Calculations on Ga₂Al₂N₃Sb (Pm) (-0.75% (001) biaxial strain) with GGA-PBEsol yield a density of states within about 0.2 eV of the Fermi level of 0.100 states/eV per atom, an energy relative to the unstrained cell of 1.300 meV/atom and a mean in-plane stress, positive in tension of -1.919 GPa.
Calculations on MgCoF4 (Cmmm) with LAK yield a magnetic moment of 0.50 μB/atom.
With GGA-PBEsol, we obtain for NaH₆TeO₆F (R3) (-0.8% axial strain in the [0001] direction) an electron effective mass of 0.72 m_e.
Calculations on La₂AuO₄ (I4/mmm) with WC yield a volume of 15.1 Å³/atom.
Calculations on corundum-type Ti₂O₃ (R-3c) (-0.5% (10-10) biaxial strain) with GFN1-xTB (tight binding) yield a volume of 9.4 Å³/atom. When unstrained Ti2O3 (R-3c) is measured, the volume is 10.53 Å³/atom (diffraction).
Calculations on Ti₆BC₃ (Amm2) with DFT-LDA yield a volume of 10.3 Å³/atom.
Calculations on TbN (Fm-3m) (-1.6% uniaxial strain along [111]) with GGA-PBE yield a mean Fermi velocity of 0.884 10⁵ m/s, a largest spin moment on one atom of 5.882 μB, an energy relative to the unstrained cell of 3.298 meV/atom and a uniaxial stress, positive in tension of -4.205 GPa. Measurements on unstrained TbN (Fm-3m) find an ordered moment of 7 μB (powder, for Tb, neutron diffraction).
With HSE06@PBE, we obtain for Sr₂BiNbO₆ (Amm2) a theoretical band gap of 4.44 eV.
Calculations on LaMnFeGe₂ (I-4m2) (uniaxially strained by +4.5% along [110], zero transverse strain) with GGA-PBE yield a magnetic moment of 0.74 μB/atom.
With GGA-PBEsol, we obtain for ZrPt3Si4 (Pm) (+1.5% biaxial strain in the (001) plane) a density of states within about 0.2 eV of the Fermi level of 0.511 states/eV per atom, an energy relative to the unstrained cell of 2.949 meV/atom and a mean in-plane stress, positive in tension of 1.885 GPa.
Calculations on ordered W₀.₅Mo₀.₅S₀.₇₅Se₁.₂₅ (P3m1) (-2% (0001) biaxial strain) with PBE+D3(BJ) yield a hole mass (harmonic mean over directions) of 1.230 m_e, an energy relative to the unstrained cell of 12.39 meV/atom and a mean in-plane stress, positive in tension of -5.352 GPa.
With PET-OMat-S (machine-learned potential), we obtain for ordered Mo₀.₃₇₅W₀.₆₂₅N (Cm) a volume of 10.2 Å³/atom.
With rigid-ion Morse (force field), we obtain for ordered Sn₀.₅Ge₀.₅O₂ (P2₁/c) (+2% (001) biaxial strain) a volume of 10.9 Å³/atom.
With GGA-PBE, we obtain for Ba₂SrZr₃O₉ (P4/mmm) a volume of 15.0 Å³/atom.
Calculations on NiFe (Pm-3m) with WC yield a magnetic moment of 1.70 μB/atom. Measurements on NiFe (alloy, Fm-3m) find a saturation moment per atom of 1.64 μB (magnetic induction).
Calculations on pyrite-type PdSb₂ with GGA-PBE yield a volume of 23.5 Å³/atom. Measurements on PdSb2 (Pa-3) find a volume of 22.45 Å³/atom (diffraction).
Calculations on La4Y2O9 (C2/m) with MACE-MPA-0 (machine-learned potential) yield a volume of 15.7 Å³/atom.
With GFN1-xTB (tight binding), we obtain for ordered Ga₀.₅In₀.₅N (R-3m) a volume of 12.6 Å³/atom.
With optB88-vdW, we obtain for ReSSe (P3m1) a density of states within about 0.4 eV of the Fermi level of 0.872 states/eV per atom.
With GLLB-SC, we obtain for ordered AlP₀.₇₅As₀.₂₅ (Amm2) (+2% (001) biaxial strain) an electron effective mass of 0.36 m_e.
With DFT-LDA, we obtain for Hf4TiCN4 (R3m) a density of states within about 0.2 eV of the Fermi level of 0.308 states/eV per atom.
Calculations on HfRuMoN₃ (I4mm) with revTPSS (remark: doubtful: it includes the strain energy of another functional's geometry) yield a formation energy of -0.44 eV/atom.
With GGA-PBE, we obtain for NaCaAsO₄ (Pnma) a formation energy of -2.10 eV/atom.
Calculations on rutile RuO₂ (+2.4% (001) biaxial strain) with GFN1-xTB (tight binding) yield a volume of 10.9 Å³/atom. In the lab, unstrained RuO2 (P42/mnm) shows a volume of 10.45 Å³/atom (diffraction).